Calculated properties

Calculations on the (1 0 0) face of NbTiO$_{4}$ [I$\bar{4}$m2] (5.9 Å thin film) with PBE yield a net moment of 0.1 μB per atom.
Calculations on a 2D form of ordered ZrSSe$_{0.5}$Te$_{0.5}$ with PBE yield an electron affinity of 5.0 eV.
Calculations on a sheet of WMo3SeTe7 [Pm] (1 layer) with PBE+D3(BJ) yield a cleavage energy of 0.6 J/m².
Calculations on Sb$_{2}$Se$_{3}$ [Pnma] with LDA (remark: doubtful: the k-points may have missed a band edge, or a crossing of bands) yield a mean electron mass of 0.48 electron masses. When Sb2Se3 (Pnma) is measured, the electron mass is 2.2 m_e.
With PW91, we obtain for the (0001) surface of β-Si3N4 [P63/m] (7.3 Å film) an ionization potential of 5.8 eV.
Calculations on the (11$\bar{2}$0) face of NiPtFe [P3m1] (5.3 Å thin film) with PBEsol yield a work function of 4.8 eV.
With r2SCAN+D3(BJ), we obtain for the (1 1 0) face of rocksalt NaCl (11.9 Å thin film) an ionization potential of 6.6 eV. As measured, NaCl (Fm-3m) has an ionisation energy of 9 eV.
Calculations on the (11$\bar{2}$0) face of AlIn$_{2}$PAs$_{2}$ [P3m1] (8.4 Å thin film) with revPBE (remark: doubtful: it includes the strain energy of another functional's geometry) yield a surface energy of 0.4 J/m².
With PET-OMAD-S (machine-learned potential), we obtain for the (0001) face of α-quartz GeO$_{2}$ (7.6 Å thin film) a surface energy of 0.9 J/m².
Calculations on Pt substituting for Co (site 1 of 2) in TaWCo6 [P-6m2] (5.56% Pt) with PBEsol yield a density of states within about 0.4 eV of the Fermi level of 0.879 states/eV per atom, a spin polarisation near the Fermi level of -5.38 %, a net spin moment of the cell of 3.28 μB and a largest spin moment on one atom of 0.264 μB.
Calculations on an Al dopant on a Ga site in GaN [Cmc2$_{1}$] (doped at 1 in 16, biaxially strained by +1.2% in the (11$\bar{2}$0) plane) with LDA yield a theoretical widest gap near the Fermi level of 2.004 eV and a theoretical gap between filled and empty levels of 2.004 eV. When undoped GaN (P63mc) is measured, the band gap is 3.4 eV (bulk).
Calculations on the (11$\bar{2}$0) face of ordered AlAs$_{0.5}$Sb$_{0.5}$ [R3m] (6.3 Å thin film) with PBEsol (remark: doubtful: it includes the strain energy of another functional's geometry) yield a surface energy of 0.7 J/m².
Calculations on a neutral vacancy on the S sublattice (site 4 of 4) in Mo$_{3}$NbS$_{8}$ [Pmm2] (24-site supercell) with PBE yield a density of states within about 0.4 eV of the Fermi level of 0.329 states/eV per atom.
Calculations on CuSe$_{2}$ [Pnnm] with PBE+D3(BJ) (remark: doubtful: it includes the strain energy of another functional's geometry) yield an energy of formation of -0.1 eV per atom. As measured, it has a formation enthalpy of -43.1 kJ/mol (powder, 298.15 K, calorimetry).
With PBEsol, we obtain for the (1 0 0) face of PtRuRe$_{2}$Si$_{2}$ [Pmn2$_{1}$] (3.9 Å thin film) a work function of 4.8 eV.
With PBE+D3(BJ), we obtain for ordered InSe$_{0.5}$S$_{0.5}$ [P6$_{3}$mc] a bulk modulus of 28 GPa.
Calculations on Cu$_{3}$Mn$_{9}$CN$_{2}$ [P$\bar{3}$m1] with PBE yield a net moment of 1.2 μB per atom.
With PET-OMat-S (machine-learned potential), we obtain for AlGa$_{5}$As$_{5}$Sb [P3m1] an elastic constant C44 of 29.44 GPa, a Poisson's ratio (Hill average) of 0.246 and a Vickers hardness (empirical estimate) of 5.185 GPa.
With PBE, we obtain for Sr3TiMoO8 [R3m] a volume of 16 Å³ per atom.
Calculations on chalcopyrite AgGaSe2 [I-42d] with r2SCAN yield a volume of 25 Å³ per atom. Experiment gives it a volume of 24.26 Å³/atom (diffraction).
With r2SCAN, we obtain for AuK$_{3}$Si$_{4}$ [Pmmn] an energy of formation of -0.2 eV per atom.
Calculations on Bi$_{3}$SbSe$_{3}$Te$_{3}$ [Pm] with PBE+D3(BJ) yield a lattice constant a of 7.272 Å, a lattice constant b of 4.231 Å, a lattice constant c of 10.13 Å, a density of 7.457 g/cm³, a mean distance to the nearest neighbour of 2.921 Å and a β of the conventional cell of 102.0 °.
Calculations on Bi substituting for Si in ThRh2Si2 [I4/mmm] (1 in 10) with r2SCAN yield a substitution energy of 2.5 eV.
With revPBE, we obtain for Hf2ZrN4 [Fd-3m] a volume of 14 Å³ per atom.